Simulation summary

vanadium monoselenide (space group P6₃/mmc) was studied in DFT-LDA (remark: not the ground state), where its density of states within about 0.2 eV of the Fermi level equals 1.040 states/eV per atom, its mean Fermi velocity equals 2.045 10⁵ m/s, its spin polarisation near the Fermi level equals 45.90 % and its largest spin moment on one atom equals 1.748 μB.

chalcopyrite magnesium silicon nitride was studied in r2SCAN meta-GGA, where its calculated smallest direct gap equals 4.264 eV. Experimentally, MgSiN2 (Pna21) has a smallest direct gap of 6.35 eV (film, optical transmittance).

Mg4VN4 (space group P-43m) (+2.4% biaxial strain in the (110) plane) was studied in optB88-vdW, where its density of states within about 0.2 eV of the Fermi level equals 0.327 states/eV per atom, its spin polarisation near the Fermi level equals 99.98 % and its largest spin moment on one atom equals 1.026 μB.

CdTi (space group P4/nmm) was studied in DFT (PBE), where its resistivity times mean free path, ρλ (in the basal plane) equals 13.31 10⁻¹⁶ Ω m² and its resistivity times mean free path, ρλ (along c) equals 20.46 10⁻¹⁶ Ω m².